Simulation summary

| crystal | space group | system | experimental value | functional | remark | result |
|---|---|---|---|---|---|---|
| LiOH | P4/nmm | +0.75% uniaxial strain along [100] | - | PBE+D3 | - | strain energy 0.093 meV per atom; applied uniaxial stress (σ > 0 for tension) 0.466 GPa |
| lithium indium oxide | R-3m | uniaxial [0001] strain of +1.5%, laterally clamped | - | PBEsol | without LO-TO splitting | highest-frequency Γ mode without LO–TO splitting 480 cm-1 |
| Pb1 S1 Se1 Zn1 | R3m | - | - | PBEsol | - | lowest q = 0 optical phonon frequency ν_opt (minus sign if imaginary) 26.30 cm-1 |
| Ba1 Ge2 O6 Sr1 | P4/mmm | - | - | rigid-ion Morse (force field) | - | compression modulus 194 GPa |
| CsCl-type rhodium aluminide | - | - | - | PBE+SOC | - | DOS within ~0.2 eV of EF 0.287 states/eV per atom; mean Fermi speed 5.402 10⁵ m/s |
| 1T-NbSe2 | P-3m1 | -0.5% biaxial strain in the (0001) plane | - | LDA | - | DOS within ~0.2 eV of EF 0.535 states/eV per atom; mean Fermi speed 5.310 10⁵ m/s |
| NbSiC2 | P-4m2 | - | - | PBE | without LO-TO splitting | highest-frequency Γ mode without LO–TO splitting 686 cm-1 |
| ordered In0.25Al0.75N | P-6m2 | - | - | HSE06@PBE | - | calculated min. direct gap 3.213 eV |
| C1 O6 Si2 | C2 | [010] axis strained uniaxially by -1.2% | - | LDA | - | strain energy 0.611 meV per atom; applied uniaxial stress (σ > 0 for tension) -1.286 GPa |
| ilmenite-type magnesium metagermanate | - | at 6 GPa | MgGeO3 (Pbca) at ambient pressure: optical gap 5.68 eV (polycrystal, 295 K, diffuse reflectance) | PBE0@PBE | - | calculated min. direct gap 6.888 eV |
| Ag1 Ca1 N2 Sc1 | R3m | - | - | PBE | - | DOS within ~0.2 eV of EF 0.536 states/eV per atom |
| Mo1 Re1 S4 | - | two-dimensional crystal, uniaxially strained in-plane by -0.8%, normal to a shortest lattice vector | - | PBEsol | - | lattice parameter along the a axis 3.087 Å; lattice parameter b 5.412 Å; average nearest-neighbour interatomic distance 2.377 Å; geometric thickness (center to center of the outermost atoms) 3.306 Å; shortest Mo–neighbor distance in the first coordination shell 2.394 Å; maximum first-shell bond length around molybdenum 2.432 Å |
| Ag2Ni3NbO8 | R-3m | - | - | PBE+U | - | formation energy -1.31 eV atom⁻¹ |
| famatinite-type Cu3SbSe4 | - | +1% equibiaxial strain in (001) | - | PBE | - | DOS within ~0.2 eV of EF 0.445 states/eV per atom; strain energy 0.801 meV per atom; mean in-plane stress σ∥ (positive = tensile) 0.512 GPa |
| sulfur | P3_121 | - | - | PBE | - | lowest q = 0 optical phonon frequency ν_opt (minus sign if imaginary) 47.86 cm-1 |
| W2SnMoSe4Te4 | Cm | - | - | PBE | - | DOS within ~0.4 eV of EF 0.238 states/eV per atom |
| Mn5C2 | C2/c | +1.5% biaxial strain in the (001) plane | - | PBE | - | DOS within ~0.4 eV of EF 1.139 states/eV per atom |
| ordered WSe1.5Te0.5 | P3m1 | at 4 GPa | - | rev-vdW-DF2 | - | V/N 20.3 Å3/atom |
| ordered Cd0.75Hg0.25Se | P3m1 | - | - | PBEsol | - | V/N 28.5 Å3/atom |
| Ga1 P2 Sb1 | P3m1 | - | - | vdW-DF-cx | - | DOS within ~0.2 eV of EF 0.368 states/eV per atom |
| 27R-silicon carbide | - | [1-100] axis strained uniaxially by -1.5% | unstrained SiC (27-layer polytype, R3m): volume 10.34 Å³/atom (diffraction) | PET-OMAD-S (machine-learned potential) | - | V/N 10.2 Å3/atom |
| smithsonite (ZnCO3) | R-3c | -1% biaxial strain in the (10-10) plane | - | PBE | doubtful | strain perpendicular to the (10-10) plane 0.742 % |
| ordered Cd0.5Zn0.5S | P-4m2 | - | - | PBEsol | - | lowest q = 0 optical phonon frequency ν_opt (minus sign if imaginary) 61.84 cm-1; average high-frequency dielectric constant 6.271 |
| orthorhombic calcium chloride | Pnnm | - | - | vdW-DF-C09 | - | lowest q = 0 optical phonon frequency ν_opt (minus sign if imaginary) 57.86 cm-1 |